r2SCAN+rVV10 gives NaLaTe2 (R-3m) an average volume per atom of 34.1 Å^3/atom.
r2SCANh predicts that TlGaO2 (P41212) has a theoretical E_g (direct) of 3.70 eV, a theoretical band gap with SOC of 3.36 eV, a crystal density of 7.75 g/cm³ and an energy relative to the most stable decomposition products of 27 meV per atom.
r2SCAN+U, with faces that a learned potential relaxed and DFT didn't gives AlFeO₃ (C2/m, no. 12) a formation energy of a 5 nm nanoparticle from MLIP-relaxed slabs (no DFT relaxation) of -2.396 eV atom⁻¹.
r2SCAN+rVV10 gives Co₃CsGe₄ (R3̄m, no. 166) a B_0 of 46 GPa.
r2SCAN+D4 predicts that GeS2 (P42/nmc) has an average volume per atom of 22.4 Å^3/atom. As measured, GeS2 (I-42d) has a volume of 22.88 Å³/atom (diffraction).
r²SCAN predicts that the (0001) surface of La3Ge2 (R-3) has a surface formation energy of 0.76 J/m2.
HSE predicts that In4GeTe3Se (Pa-3) has a theoretical electronic band gap of 1.28 eV.
r²SCAN gives Hg₂Mg₅Rh₄ (I4/mmm, no. 139) a crystal density of 8.63 g/cm³, an energy relative to the most stable decomposition products of 29 meV per atom, a cohesion energy of 3.24 eV atom⁻¹ and an electronic DOS g(E_F) of 0.34 per eV per atom.
r2SCAN+U+rVV10 predicts that delafossite CuGaO2 (R-3m) has a B_0 of 176 GPa. Measurements on CuGaO2 (R-3m) find a bulk modulus of 202 GPa (delafossite, powder).
r2SCAN+rVV10 predicts that As₈Mg₇Na₂Sn₂ (P4̄m2, no. 115) has a net magnetic moment μ of 0.00 Bohr magnetons per atom.
r2SCAN+rVV10 predicts that AlNaSSe₂SiTe (P1, no. 1) has an average volume per atom of 27.2 Å^3/atom.
r2SCAN+rVV10 predicts that I₂NbSTe (P1̄, no. 2) has an average volume per atom of 31.3 Å^3/atom.
r²SCAN predicts that Mg₂Nb₃O₂₀Pb₄Sb (Pc, no. 7) has a formation energy per atom of -2.00 eV atom⁻¹.
r²SCAN gives Ho4Se (Pbcm) a formation energy per atom of -0.78 eV atom⁻¹.
r²SCAN gives CaHK₃O₈P₂ (C2/m, no. 12) an average volume per atom of 13.9 Å^3/atom.
HSE predicts that CuRb₂SbSe₄ (I4̄, no. 82) has an average volume per atom of 32.3 Å^3/atom.
r²SCAN predicts that the (001) surface of Sr2Zn3O5 (Immm) has a surface formation energy of 1.03 J/m2.
r2SCAN+rVV10 gives a GeO₆Sn₂(103̄) slab (P2₁/c, no. 14) a surface formation energy of 1.62 J/m2.
derived from HSE06, and from the study of a defect (r2SCAN, against HSE06's band edges) predicts that an interstitial H atom in BeO₄Tm₂ (Pnma, no. 62) (remark: 4f levels left out) has a formation energy of H⁺ with the Fermi level at the H donor level of 1.55 eV.
r²SCAN predicts that pyrochlore Ge₂Lu₂O₇ (Fd3̄m, no. 227) has a B_0 of 226 GPa.
r2SCAN+U predicts that MgO₆Si₂V (C2/c, no. 15) has a formation energy per atom of -2.94 eV atom⁻¹.
r2SCANh gives Ge₆IrNbO₂₄Zn₈ (P1̄, no. 2) (no spin) a formation energy per atom of -1.70 eV atom⁻¹.
HSE predicts that VP2O7 (I212121) has a theoretical electronic band gap of 4.28 eV.
r2SCAN+rVV10 predicts that a Ba₅C₁₂K₄Pt₄Zn₄(0001) slab (P3̄m1, no. 164) has a surface formation energy of 0.19 J/m2.
r2SCAN+rVV10 predicts that F₈NbNi (P2/c, no. 13) has an average volume per atom of 12.7 Å^3/atom.
HSE06 with spin-orbit coupling gives Bi₄Se₃Te₃ (R3m, no. 160) a theoretical electronic band gap of 0.16 eV.
r2SCANh predicts that Zn15PbSn8Si8P32 (P-4) has a formation energy per atom of -0.30 eV atom⁻¹.
r²SCAN predicts that O₅TiTm₂ (Pnma, no. 62) has a crystal density of 7.56 g/cm³ and an energy relative to the most stable decomposition products of -11 meV per atom.
r²SCAN gives cubic perovskite AgF₃Zn a shear elastic modulus of 31 GPa and a tensile modulus of 83 GPa.
r²SCAN gives an AlCoGeO₅(001) slab (P1̄, no. 2) (no spin) (remark: may be polar) a surface formation energy of 1.86 J/m2.
r²SCAN predicts that InAl2F9 (P321) has a shear elastic modulus of 43 GPa and a tensile modulus of 84 GPa.
r²SCAN predicts that CuPtZn₂ (I4/mmm, no. 139) has a crystal density of 12.08 g/cm³, an energy relative to the most stable decomposition products of -16 meV per atom, a cohesion energy of 3.54 eV atom⁻¹ and an electronic DOS g(E_F) of 0.27 per eV per atom.